DFT results

compound & symmetry & case & method & remark & result & measured \\
\hline
SrCu$_2$O$_3$ & Cmmm & temperature: 300 & Boltzmann equation in the hybrid HSE06 & without scattering by spins & direction-averaged lattice thermal conductivity κ$_{lat}$ at 300 K from the HSE06 phonon BTE 7.69 W/m-K; lattice thermal conductivity along the least conductive direction at 300 K (BTE, HSE06) 4.22 W/m-K; max/min LTC anisotropy at 300 K (DFT-HSE06 + BTE) 2.51 & - \\
ordered InAs$_{0.25}$P$_{0.75}$ & I$\bar{4}$2m & temperature: 300 & Boltzmann equation in the hybrid HSE06 & - & direction-averaged lattice thermal conductivity κ$_{lat}$ at 300 K from the HSE06 phonon BTE 46.02 W/m-K; smallest principal value of the lattice thermal conductivity tensor at 300 K (HSE06) 45.3 W/m-K; max/min LTC anisotropy at 300 K (DFT-HSE06 + BTE) 1.02; mean relative phonon linewidth at 300 K (BTE, HSE06) 0.63 %; relative weight of the Wigner coherence term in κ$_{lat}$ at 300 K (BTE with the HSE06 hybrid functional) 0.28 % & - \\
Sb$_2$S$_3$ & P2$_1$/c & temperature: 300 & Boltzmann equation in the hybrid HSE06+D3 & relaxed again to a volume 8% smaller than its try's & direction-averaged lattice thermal conductivity κ$_{lat}$ at 300 K from the HSE06 phonon BTE 2.25 W/m-K; lattice thermal conductivity along the least conductive direction at 300 K (BTE, HSE06) 1.05 W/m-K; max/min LTC anisotropy at 300 K (DFT-HSE06 + BTE) 3.09; mean relative phonon linewidth at 300 K (BTE, HSE06) 1.85 %; relative weight of the Wigner coherence term in κ$_{lat}$ at 300 K (BTE with the HSE06 hybrid functional) 6.20 % & Sb2S3 (Pnma): thermal conductivity 1.3 W/(m K) (300 K) \\
CuAu-I ordered In$_{0.5}$Ga$_{0.5}$As & P$\bar{4}$m2 & temperature: 300 & Boltzmann equation in the hybrid HSE06 & - & direction-averaged lattice thermal conductivity κ$_{lat}$ at 300 K from the HSE06 phonon BTE 21.91 W/m-K; lattice thermal conductivity along the least conductive direction at 300 K (BTE, HSE06) 19.73 W/m-K; max/min LTC anisotropy at 300 K (DFT-HSE06 + BTE) 1.17; mean relative phonon linewidth at 300 K (BTE, HSE06) 0.78 %; relative weight of the Wigner coherence term in κ$_{lat}$ at 300 K (BTE with the HSE06 hybrid functional) 0.31 % & In0.5Ga0.5As (alloy, F-43m): thermal conductivity 0.05 W/(cm K) (polycrystal, lattice part, minimum of the alloy series) \\
Hf$_2$ZrN$_4$ & Cmcm & temperature: 300 & Boltzmann equation in the hybrid HSE06 & - & direction-averaged lattice thermal conductivity κ$_{lat}$ at 300 K from the HSE06 phonon BTE 12.25 W/m-K; lattice thermal conductivity along the least conductive direction at 300 K (BTE, HSE06) 8.09 W/m-K; max/min LTC anisotropy at 300 K (DFT-HSE06 + BTE) 2.36; mean relative phonon linewidth at 300 K (BTE, HSE06) 1.71 %; relative weight of the Wigner coherence term in κ$_{lat}$ at 300 K (BTE with the HSE06 hybrid functional) 4.00 % & - \\
rhombohedral Al$_4$C$_3$ & R$\bar{3}$m & temperature: 300 & Boltzmann equation in the hybrid HSE06 & - & direction-averaged lattice thermal conductivity κ$_{lat}$ at 300 K from the HSE06 phonon BTE 29.33 W/m-K; lattice thermal conductivity along the least conductive direction at 300 K (BTE, HSE06) 28.85 W/m-K; max/min LTC anisotropy at 300 K (DFT-HSE06 + BTE) 1.02; mean relative phonon linewidth at 300 K (BTE, HSE06) 1.20 % & - \\
SbO$_2$F & Cc & temperature: 300 & Boltzmann equation in the hybrid HSE06 & - & direction-averaged lattice thermal conductivity κ$_{lat}$ at 300 K from the HSE06 phonon BTE 10.42 W/m-K; lattice thermal conductivity along the least conductive direction at 300 K (BTE, HSE06) 7.71 W/m-K; max/min LTC anisotropy at 300 K (DFT-HSE06 + BTE) 1.92; mean relative phonon linewidth at 300 K (BTE, HSE06) 2.40 %; relative weight of the Wigner coherence term in κ$_{lat}$ at 300 K (BTE with the HSE06 hybrid functional) 3.00 % & - \\
LiGe$_2$N$_3$ & Cmc2$_1$ & temperature: 300 & Boltzmann equation in the hybrid HSE06 & - & direction-averaged lattice thermal conductivity κ$_{lat}$ at 300 K from the HSE06 phonon BTE 48.14 W/m-K; lattice thermal conductivity along the least conductive direction at 300 K (BTE, HSE06) 37.63 W/m-K; max/min LTC anisotropy at 300 K (DFT-HSE06 + BTE) 1.51; mean relative phonon linewidth at 300 K (BTE, HSE06) 0.45 %; relative weight of the Wigner coherence term in κ$_{lat}$ at 300 K (BTE with the HSE06 hybrid functional) 0.41 % & - \\
ordered AgBSe$_{0.5}$S$_{1.5}$ & C2 & temperature: 300 & Boltzmann equation in the hybrid HSE06 & - & direction-averaged lattice thermal conductivity κ$_{lat}$ at 300 K from the HSE06 phonon BTE 1.81 W/m-K; lattice thermal conductivity along the least conductive direction at 300 K (BTE, HSE06) 1.52 W/m-K; max/min LTC anisotropy at 300 K (DFT-HSE06 + BTE) 1.29; mean relative phonon linewidth at 300 K (BTE, HSE06) 3.22 %; relative weight of the Wigner coherence term in κ$_{lat}$ at 300 K (BTE with the HSE06 hybrid functional) 10.56 % & - \\
ordered CdTe$_{0.75}$Se$_{0.25}$ & Pmm2 & temperature: 300 & Boltzmann equation in the hybrid HSE06 & - & direction-averaged lattice thermal conductivity κ$_{lat}$ at 300 K from the HSE06 phonon BTE 5.04 W/m-K; lattice thermal conductivity along the least conductive direction at 300 K (BTE, HSE06) 4.91 W/m-K; max/min LTC anisotropy at 300 K (DFT-HSE06 + BTE) 1.05; mean relative phonon linewidth at 300 K (BTE, HSE06) 2.39 %; relative weight of the Wigner coherence term in κ$_{lat}$ at 300 K (BTE with the HSE06 hybrid functional) 1.80 % & - \\
Ge$_3$Te$_4$ & R$\bar{3}$m & temperature: 300 & Boltzmann equation in the hybrid HSE06+D3 & without scattering by electrons; metallic, and in good metals electrons carry most of the heat; the lattice part leaves out scattering by electrons, so may be too high & direction-averaged lattice thermal conductivity κ$_{lat}$ at 300 K from the HSE06 phonon BTE 2.65 W/m-K; lattice thermal conductivity along the least conductive direction at 300 K (BTE, HSE06) 1.37 W/m-K; max/min LTC anisotropy at 300 K (DFT-HSE06 + BTE) 2.40 & - \\
PrY$_3$S$_6$ & P2$_1$/m & temperature: 300 & Boltzmann equation in the hybrid HSE06 & - & direction-averaged lattice thermal conductivity κ$_{lat}$ at 300 K from the HSE06 phonon BTE 3.42 W/m-K; lattice thermal conductivity along the least conductive direction at 300 K (BTE, HSE06) 2.43 W/m-K; max/min LTC anisotropy at 300 K (DFT-HSE06 + BTE) 1.88; mean relative phonon linewidth at 300 K (BTE, HSE06) 1.57 %; relative weight of the Wigner coherence term in κ$_{lat}$ at 300 K (BTE with the HSE06 hybrid functional) 6.95 % & - \\
stannite-type Cu$_2$HgGeTe$_4$ & - & temperature: 300 & Boltzmann equation in the hybrid HSE06 & k-mesh untested & direction-averaged lattice thermal conductivity κ$_{lat}$ at 300 K from the HSE06 phonon BTE 2.71 W/m-K; lattice thermal conductivity along the least conductive direction at 300 K (BTE, HSE06) 2.29 W/m-K; max/min LTC anisotropy at 300 K (DFT-HSE06 + BTE) 1.27 & - \\
ordered Mg$_{0.5}$Zn$_{0.5}$Te & P$\bar{4}$m2 & temperature: 300 & Boltzmann equation in the hybrid HSE06 & - & direction-averaged lattice thermal conductivity κ$_{lat}$ at 300 K from the HSE06 phonon BTE 11.71 W/m-K; lattice thermal conductivity along the least conductive direction at 300 K (BTE, HSE06) 10.64 W/m-K; max/min LTC anisotropy at 300 K (DFT-HSE06 + BTE) 1.15; mean relative phonon linewidth at 300 K (BTE, HSE06) 0.86 %; relative weight of the Wigner coherence term in κ$_{lat}$ at 300 K (BTE with the HSE06 hybrid functional) 0.37 % & - \\
MgCrO$_4$ & Cmcm & temperature: 300 & Boltzmann equation in the hybrid HSE06 & - & direction-averaged lattice thermal conductivity κ$_{lat}$ at 300 K from the HSE06 phonon BTE 7.69 W/m-K; lattice thermal conductivity along the least conductive direction at 300 K (BTE, HSE06) 5.57 W/m-K; max/min LTC anisotropy at 300 K (DFT-HSE06 + BTE) 1.95; mean relative phonon linewidth at 300 K (BTE, HSE06) 1.86 %; relative weight of the Wigner coherence term in κ$_{lat}$ at 300 K (BTE with the HSE06 hybrid functional) 4.32 % & - \\
Lu$_2$UO$_6$ & Immm & temperature: 300 & Boltzmann equation in the hybrid HSE06 & - & direction-averaged lattice thermal conductivity κ$_{lat}$ at 300 K from the HSE06 phonon BTE 6.57 W/m-K; lattice thermal conductivity along the least conductive direction at 300 K (BTE, HSE06) 6.23 W/m-K; max/min LTC anisotropy at 300 K (DFT-HSE06 + BTE) 1.12; mean relative phonon linewidth at 300 K (BTE, HSE06) 3.87 %; relative weight of the Wigner coherence term in κ$_{lat}$ at 300 K (BTE with the HSE06 hybrid functional) 11.89 % & - \\